Q: What does optB88-vdW give for A15 Nb3Sn (Pm-3n)?
A: The E_f is -0.14 eV/atom.
In the lab, NbSn0.3333 (alloy, Pm-3n) shows a formation enthalpy of -21.59 kJ/mol, or -0.1678 eV/atom (298 K, Knudsen effusion mass spectrometry at high temperature).

Q: What does revTPSS give for tetragonal CsAuCl₃ perovskite (I4/mmm, #139)?
A: The E_f is -1.04 eV/atom.

Task: estimate the DFT-LDA result for CeCo₃B₂ (P6/mmm, #191).
Answer: longitudinal sound speed 6.79 km/s, shear sound velocity 3.75 km/s and Debye temperature 568 K
Measurements on it find a Debye temperature of 278 K (calorimetric, specific heat).

Task: estimate the PBE0 result for Ba₂B₆O₉(OH)₄ (P2₁, #4).
Answer: calculated lowest direct bandgap 7.92 eV

Task: estimate the r2SCAN+D3 result for AlB2-type magnesium diboride (P6/mmm, #191).
Answer: K_0 157 GPa
Measurements on MgB2 (P6/mmm) find a bulk modulus of 143.9 GPa (ceramic, resonant ultrasound spectroscopy).

Task: estimate the r2SCAN0 result for trigonal tellurium (P3₁21, #152).
Answer: calculated lowest direct bandgap 2.15 eV
Experimentally, it has a band gap of 0.33 eV.

Q: What does BEEF-vdW, with its ensemble's spread give for LuSi (Cmcm)?
A: The E_f is -0.75 eV/atom.

Q: What does revPBE give for cubic spinel cadmium chromite?
A: The unit-cell parameter a is 8.737 Å.
When CdCr2O4 (Fd-3m) is measured, a = 8.6 Å (H1_1 (spinel type), diffraction).